Computed values

RPBE run on fcc silver finished: V/N = 18.7 A^3/atom; vs experiment: volume = 17.06 Å³/atom (diffraction)
DFT (r2SCAN) run on HfSiO4 (hafnium silicate) (I41/amd, No. 141), (110)-oriented surface, 11.7 Å slab finished: CBM depth below vacuum = 3.21 eV
hybrid DFT (HSE06) run on InAlN2 (P3m1) finished: theoretical largest energy gap near the Fermi level = 2.096 eV, theoretical energy gap between occupied and unoccupied states = 2.096 eV; vs experiment: Al0.5In0.5N (alloy, wurtzite, P63mc): optical gap = 2.56 eV (film, sputtered on sapphire, degenerate n-type 10^20-10^21 cm-3, Burstein-Moss shifted)
DFT (r2SCAN) run on rock-salt ScS (Fm-3m), (001) surface, 10.3 Å film finished: density of states within about 0.2 eV of the Fermi energy = 0.615 states/eV per atom
DFT-PBE run on Sn2CdZnO6 (Cm, No. 8) finished: density = 6.203 g/cm^3, average nearest-neighbour interatomic distance = 2.052 Å, lattice parameter along the a axis = 12.52 Å, b-axis lattice constant = 3.293 Å, c = 6.865 Å, ∠(a, c) of the conventional cell = 104.8 degrees
DFT-PBE run on L10 NiPd (P4/mmm), (110) surface, 9.6 Å film finished: average nearest-neighbour interatomic distance = 2.581 Å, z_max − z_min of the slab's atomic positions = 7.750 Å, shortest interatomic distance = 2.528 Å
r2SCAN+rVV10 run on NbTaV2O8 (Pm, No. 6) (remark: doubtful: it includes the strain energy of another functional's geometry) finished: VNbO4–VTaO4 mixing energy (Pmn21 endmembers as reference) = -5.695 meV atom⁻¹
PET-MAD-S 1.6 (machine-learned potential) run on Na2BrF(110) surface (P4/mmm, No. 123), 11.2 Å slab finished: surface energy per unit area = -0.07 J/m²
DFT-PBE run on R-Nb2O5 (C2/m) finished: V/N = 14.3 A^3/atom; vs experiment: volume = 14.64 Å³/atom (diffraction)
DFT-PBE run on V3CN2 (P-3m1, No. 164) finished: lattice parameter along the a axis = 2.913 Å, c = 7.196 Å
LAK run on strontianite (strontium carbonate) finished: theoretical bandgap energy = 5.08 eV
MACE-MPA-0 (machine-learned potential) run on Sc4MgZnO8 (F-43m) finished: shear modulus (VRH average) = 70.23 GPa, modulus of elasticity (Hill average) = 182.1 GPa, highest Γ-point phonon frequency of the simulation cell = 588.4 1/cm, Sc2ZnO4–Sc2MgO4 mixing energy (Fd-3m endmembers as reference) = 0.452 meV atom⁻¹, Poisson's ratio νH in the Hill approximation = 0.296, isotropic aggregate VP = 7.938 km/s
DFT-PBEsol run on RhIrAs2I2, sheet (remark: doubtful: the cell and its end members may not have kept one structure) finished: E_mix (reference: RhAsI and IrAsI sheets of the same type) = -7.364 meV atom⁻¹
DFT-PBEsol run on InMg5(10-10) surface (P-62m, No. 189), 19.2 Å slab finished: density of states within about 0.2 eV of the Fermi energy = 0.429 states/eV per atom
DFT-PBE run on CoRh2O4 (cobalt rhodite) (Fd-3m, No. 227) finished: highest spin magnetic moment among all atomic sites = 2.436 μB; vs experiment: ordered moment = 3.11 μB (cubic spinel, for Co, 4 K, neutron powder diffraction)
DFT-PBE run on Ga2InAs3 (P3m1, No. 156), neutral gallium-on-arsenic antisite defect (next to 1 Ga and 3 In), 24 atoms per supercell finished: average nearest-neighbor outward relaxation at the defect site = 0.013 Å, greatest distance moved by any host atom = 0.079 Å